First-principles data

| Crystal | Symmetry | Case | Functional | Remark | Calculated band gap Eg [eV] | measured |
|---|---|---|---|---|---|---|
| Ti2CdBr4 | C2/m | - | rSCAN | - | 0.00 | - |
| BaSi4O9 | C2 | - | HISS | - | 7.11 | - |
| MoCo | Pmma | - | HSE06 | - | 0.00 | - |
| TiZr2C2 | Immm | +1% biaxial strain in the (001) plane | HSE12 | - | 0.00 | - |
| LaMnAl6 | P4/mmm | - | LDA | - | 0.00 | - |
| CaCuO2 | P21/m | at 2 GPa | HSE06 | - | 0.00 | CaCuO2 (P4/mmm) at ambient pressure: band gap = 1.5 eV |
| A15 Cr3Si | - | - | r²SCAN-L | - | 0.00 | band gap = 0 eV (A15, metallic, no gap) |
| Ba4Sn2Sb5 | P2/m | on the lattice of Ba4Sn2Bi5 | HSE06 | - | 0.00 | - |
| SbAlCl6 | C2/m | (010) in-plane biaxial strain of +1% | HSE06+D3 | - | 4.56 | - |
| Li2ZnBr2I2 | P1 | - | r²SCANh | - | 4.61 | - |
| ZnSnGePAs | P1 | (001) in-plane biaxial strain of -2% | HSE06 | - | 0.24 | - |
| Bi2Sn3P6 | R3m | - | r²SCAN | - | 0.00 | - |
| C10H10Br6IN2P | C2/m | - | rVV10 | - | 0.17 | - |
| Cu2Al2GeO6 | C2/m | - | HSE06 | - | 3.04 | - |
| Cs3ClBr2 | P-3m1 | - | TPSS | - | 4.91 | - |
| Mg2Zn3S2O3 | P1 | - | mBJ | - | 3.42 | - |
| Sn3Ge6C | R3m | - | EV93 | - | 0.00 | - |
| In2Al3As3Sb2 | Imm2 | (001) in-plane biaxial strain of +1% | HSE06 | - | 1.03 | - |
| RaPtCl6 | R-3m | - | r²SCAN | - | 1.80 | - |
| IrPdNi5 | Imm2 | - | PBEsol+DMFT | - | 0.00 | - |
| WSn2S6 | R-3 | - | LDA | - | 0.00 | - |
| Y2NiPdAs2 | Pmc21 | +1.6% uniaxial strain along [010] | PBEsol | - | 0.00 | - |
| CdHgSe2 | P4/mmm | cell parameters taken from CdHgS2 | r²SCAN | - | 0.00 | - |
| NbSBr2 | C2 | - | PBE0 | - | 2.43 | - |
| Pt2Si | I4/mmm | [110] axis strained uniaxially by -2% | HSE06 | - | 0.00 | - |
| Ru2Ir3Ag3 | Pmm2 | cell parameters taken from Ru2Co3Ag3 | PBEsol+DMFT | - | 0.00 | - |
| YAgSe2 | R-3m | - | PBEsol | - | 1.43 | - |
| wolframite-type MgWO4 | - | (001) in-plane biaxial strain of -0.5% | HSE06 | - | 4.89 | unstrained MgWO4 (wolframite, monoclinic, P2/c): band gap = 4.06 eV |
| wurtzite ZnSe | - | [11-20] axis strained uniaxially by +1.5% | r²SCANh | - | 2.39 | unstrained ZnSe (wurtzite, P63mc): band gap = 2.8 eV (0 K, direct) |
| La2BiO2 | I4/mmm | - | HSE06 | - | 0.00 | - |
| WIr3 | Pm-3m | - | HSE06 | - | 0.00 | - |
| C11H20P2O3 | P1 | - | r²SCAN+D3(BJ) | doubtful: the cell isn't fully relaxed | 3.51 | - |